Calculations on lanthanum nickel carbide (LaNiC<sub>2</sub>) (space group Amm2) with r²SCAN yield a calculated electronic band gap of 0.00 eV. When LaNiC2 (Amm2) is measured, the band gap is 0 eV (a metal, no gap).

With r²SCAN, we obtain for Tl<sub>4</sub>SiO<sub>4</sub> (space group I4<sub>1</sub>/a) a conduction-band effective mass of 0.57 mₑ.

Calculations on zinc indium gallium telluride (ZnInGaTe<sub>4</sub>) (space group I-4) with r2SCAN+rVV10 yield a calculated Kane energy at the minimum direct band gap of 4.25 eV and a calculated absorption onset relative to the band gap of 0.24 eV.

Calculations on NbZn<sub>2</sub>Al intermetallic (space group P4/mmm) with r²SCAN yield a photon-energy span of the hyperbolic band of 0.00 eV, a CIE 1976 a,b chroma of 2, a perceptual lightness L* of 73, a redness (a*) of -2, a colour coordinate b* of 0.00 and a minimum principal-axis plasma energy ħω_p,min of 4.80 eV.

With PBEsol, Reuss's bound at 300 K, we obtain for AcPdSn intermetallic (space group Imm2) a PBEsol Reuss bulk modulus K<sub>R</sub> at 300 K of 65.4 GPa.

Calculations on scandium hafnium antimonide (ScHfSb) (space group P4/nmm) with isotropic Eliashberg theory in PBEsol yield a superconducting critical temperature T<sub>c</sub> from the isotropic Eliashberg equations of 0.2 K.

Calculations on CeNH (space group P4/nmm) with r²SCAN yield a volumetric mass density of 5.99 g/cm3, an energy above the lowest-energy combination of other phases of 33 meV/atom and a cohesive energy per atom of 4.86 eV per atom.

Calculations on strontium phosphide (SrP<sub>2</sub>) (space group P2<sub>1</sub>/m) with r2SCAN+rVV10 yield a formation enthalpy of -0.86 eV per atom.